Calculated properties

When NaAsSeTe (P3m1) is calculated with PBE, the ΔH_f is -0.26 eV per atom. We ran PBE on BaPbTiSnO₆ (No. 129) and found that its V/N is 13.5 Å³ per atom. Experiment gives NbN (P63/mmc) a volume of 10.55 Å³/atom (diffraction). We ran PBE on anti-NiAs-type NbN and found that its V/N is 10.8 Å³ per atom. We ran PBE+D3 on MgHgSeTe (R3m) and found that its hole eff. mass (directional harmonic avg.) is 0.147 m_0. Measurements on CdTe (cubic, F-43m) at ambient pressure find an electron mass of 0.093 m_e. When zinc-blende CdTe (F-43m) (at 4 GPa) is calculated with GLLB-SC, the CBM effective mass is 0.10 m_0. We ran PBEsol on MoAg intermetallic (No. 166) and found that its average DOS within approximately ±0.2 eV of the Fermi level is 0.776 states/eV per atom. When tetragonal PbTiO₃ (-1% biaxial strain in the (001) plane) is calculated with PBEsol, the energy relative to the unstrained structure is 0.555 meV atom⁻¹ and the average in-plane stress (tensile positive) is -0.935 GPa. We ran LDA on lead silicide (PbSi₁₁) (No. 156) (on the lattice of GeSi11) and found that its average DOS within approximately ±0.4 eV of the Fermi level is 0.113 states/eV per atom. When ruthenium nickel silicide (RuNi₃Si₄) (No. 6) is calculated with SevenNet-l3i5 (machine-learned potential), the bulk elastic modulus is 176 GPa. When strontium zinc osmium oxide (Sr₂ZnOsO₆) (No. 123) is calculated with PET-OMat-S (machine-learned potential), the elastic constant C44 is 58.17 GPa. We ran PET-OMat-S (machine-learned potential) on Th2Pd (I4/mcm) and found that its lowest zone-center optical phonon frequency (negative if imaginary) is 37.34 cm-1. When B₂NP (No. 156) (+1% biaxial strain in the (11-20) plane) is calculated with PET-MAD-S 1.6 (machine-learned potential) (remark: without LO-TO splitting), the highest optical phonon frequency at Γ is 979 cm-1. When magnesium cadmium zinc oxide (Mg₂CdZn₂O₅) (No. 44) is calculated with r2SCAN, the static k value is 8.0. We ran PW91 on GaInAsN (No. 160) (remark: without LO-TO splitting) and found that its highest optical phonon frequency at Γ is 463 cm-1. When lead titanium rhenium oxide (Pb₂TiReO₆) (No. 225) is calculated with PBE, the V/N is 12.8 Å³ per atom. We ran PBEsol+SOC on MgZnSSe (No. 25) (+2% uniaxial strain along [001], other dimensions held) and found that its CBM effective mass is 0.16 m_0. We ran PBE on indium gallium arsenide (In₂Ga₅As₇) (No. 1) (-1.2% biaxial strain in the (100) plane) and found that its computed minimum direct energy gap is 0.252 eV. When In₁₀GaSn intermetallic (No. 5) is calculated with PBE, the ΔH_f is 0.02 eV per atom. When ordered In₀.₂₅Ga₀.₇₅Se (No. 156) is calculated with LDA, the ΔH_f is -0.53 eV per atom. Experimentally, unstrained HfO2 (monoclinic, P21/c) has a band gap of 6.0 eV (approximate). We ran HSE06@PBE on m-HfO₂ (-0.75% biaxial strain in the (001) plane) and found that its computed electronic band gap is 5.91 eV. When ordered TiSi₀.₅Ge₀.₅ (No. 47) (+1.5% biaxial strain in the (001) plane) is calculated with PBE, the a is 3.716 Å, the unit-cell edge length b is 3.845 Å, the c-axis lattice parameter is 4.355 Å, the mass density is 5.242 g cm⁻³, the average nearest-neighbour interatomic distance is 2.674 Å and the shortest Si nearest-neighbour distance is 2.674 Å. When CdZn₃SeTe₃ (No. 156) is calculated with Stillinger-Weber (force field), the elastic constant C44 is 21.32 GPa, the Poisson's ratio (Hill) is 0.318, the speed of sound (longitudinal, polycrystalline) is 3.813 km s⁻¹, the transverse sound velocity v_t of the polycrystalline aggregate is 1.968 km s⁻¹ and the Debye temperature from elastic wave velocities is 215.8 K. Experiment gives InP (P63mc) a band gap of 1.42 eV (nanostructure, 300 K, photoluminescence). When WZ InP is calculated with HSE06, the computed electronic band gap is 1.28 eV. We ran r2SCAN on Hf₂SnSiO₈ (No. 119) (+3% biaxial strain in the (100) plane) and found that its V/N is 12.4 Å³ per atom.